According to rMS-RPBEl, neutral interstitial fluorine (F_i) in barium copper arsenide (BaCuAs) (P63/mmc) (periodic cell with 24 atoms) has a density of states within about 0.4 eV of the Fermi level of 0.183 states/eV per atom.
According to GGA-PBEsol, Ca3Cl6Hg3O6PbSn2 (Cm) has a formation energy of -1.6 eV/atom.
At the HSE level, germanium at the arsenic position (Ge_As) in AlAsIn3Sb3 (Amm2) (1/4 substitution) shows a calculated widest gap near the Fermi level of 0.407 eV and a calculated gap between filled and empty levels of 0.000 eV.
According to GGA-PBEsol, the (100) surface of CdAs2 (cadmium diarsenide) (P21/c) (9.6 Å thick film) has a surface energy of 0.3 J/m2.
At the GGA-PBEsol level, manganese at the cobalt position (Mn_Co) (next to 8 Co and 4 Ti) in intermetallic Ti2RhCo5 (I4/mmm) (1/20 substitution) shows a lattice constant a of 5.090 Å, a lattice constant c of 7.136 Å, a mean distance from the doped site to its 12 nearest neighbours of 2.561 Å and a change in volume per atom of 0.603 %.
At the MACE-MPA-0 (machine-learned potential) level, the (010) surface of zirconium titanium oxide (Zr3TiO8) (Cmmm) (10.2 Å thick film) shows a surface energy of 0.8 J/m2.
At the mTASK level, selenium at the chlorine position (Se_Cl) in BaCl2O6 (Fdd2) (1/8 substitution) shows a net spin moment of the cell of 0.999 μB and a largest spin moment on one atom of 0.237 μB.
According to vdW-DF3-opt1, Ca substituting for Rh in Ti2Rh (I4/mmm) (20% Ca) has a density of states within about 0.4 eV of the Fermi level of 0.953 states/eV per atom.
According to r²SCAN+D3(BJ), Ga5InSe5Te (Cm) has a volume of 26 Å³/atom.
At the PET-OMat-S (machine-learned potential) level, the (11-20) surface of C2MgSSc4 (P-6m2) (8.4 Å thick film) shows a surface energy of 1.3 J/m2.
At the HSE level, a neutral vacancy on the oxygen sublattice (V_O) (4-fold site) in cadmium tin tungsten oxide (CdSnWO6) (P42nm) (periodic cell with 36 atoms) shows a calculated widest gap near the Fermi level of 2.462 eV and a calculated gap between filled and empty levels of 2.462 eV.
At the HSEsol level, the (10-10) surface of titanium copper silicide (Ti2Cu3Si) (P63/mmc) (12.6 Å thick film) shows a net magnetic moment of 0.5 μB/atom.
At the LDA level, a neutral cobalt-on-gallium antisite defect (Co_Ga) in intermetallic V2CoGa (P4/mmm) (pure-element reservoirs, 32-atom supercell) (remark: doubtful: it includes the strain energy of another functional's geometry) shows a formation energy of 0.4 eV.
At the HSE level, tellurium at the cadmium position (Te_Cd) in sphalerite-type cadmium selenide (25% Te doping) shows a calculated widest gap near the Fermi level of 1.286 eV and a calculated gap between filled and empty levels of 1.286 eV. Experimentally, undoped CdSe (sphalerite, F-43m) has a band gap of 1.7 eV (300 K, direct).
According to HISS, the (100) surface of rhodium cobalt selenide (Rh2CoSe6) (C2/m) (9.1 Å thick film) (remark: doubtful: it includes the strain energy of another functional's geometry) has a surface energy of 0.8 J/m2.
According to rev-vdW-DF2, neutral interstitial hydrogen (H_i) in calcium platinum germanide (CaPt4Ge2) (P42/mnm) (pure-element reservoirs, 28-atom supercell) (remark: doubtful: it includes the strain energy of another functional's geometry) has a formation energy of 0.6 eV.
At the PET-MAD-S 1.6 (machine-learned potential) level, a neutral vacancy on the calcium sublattice (V_Ca) (site 1 of 3) in intermetallic SrCa3Mg4 (P4/mmm) (pure-element reservoirs, 32-atom supercell) shows a formation energy of 1.5 eV.
According to PET-OMat-S (machine-learned potential), GeSiSn2 (Ama2) has a lowest optical phonon at the zone centre (negative if imaginary) of 19.86 cm⁻¹.
At the GGA-PBEsol level, P substituting for Cu in Ca2CuO3 (Immm) (1 in 5) shows a substitution energy of -1.8 eV.
According to r²SCAN+rVV10, the (100) surface of Sr2CoWO6 (strontium cobalt tungstate) (I4/m) (11.0 Å thick film) (remark: not the ground state) has a net magnetic moment of 0.3 μB/atom.
At the vdW-DF-C09 level, silver at the tin position (Ag_Sn) in ilmenite-type zinc metastannate (R-3) (1/8 substitution) (remark: doubtful) shows a calculated widest gap near the Fermi level of 0.648 eV. Experimentally, undoped ZnSnO3 (R-3) has a band gap of 3.7 eV (powder, optical absorption).
According to r²SCAN, Te substituting for Cl in Cs2CaCl2I2 (I4/mmm) (1 in 10) has a net spin moment of the cell of 1 μB and a largest spin moment on one atom of 0.574 μB.
At the PET-OMat-S (machine-learned potential) level, intermetallic ScTi2Ga4 (I4/mmm) shows a volume of 17 Å³/atom.
According to SevenNet-l3i5 (machine-learned potential), Ga2HfNi4Sb2Zr3 (C2) has a volume of 19 Å³/atom.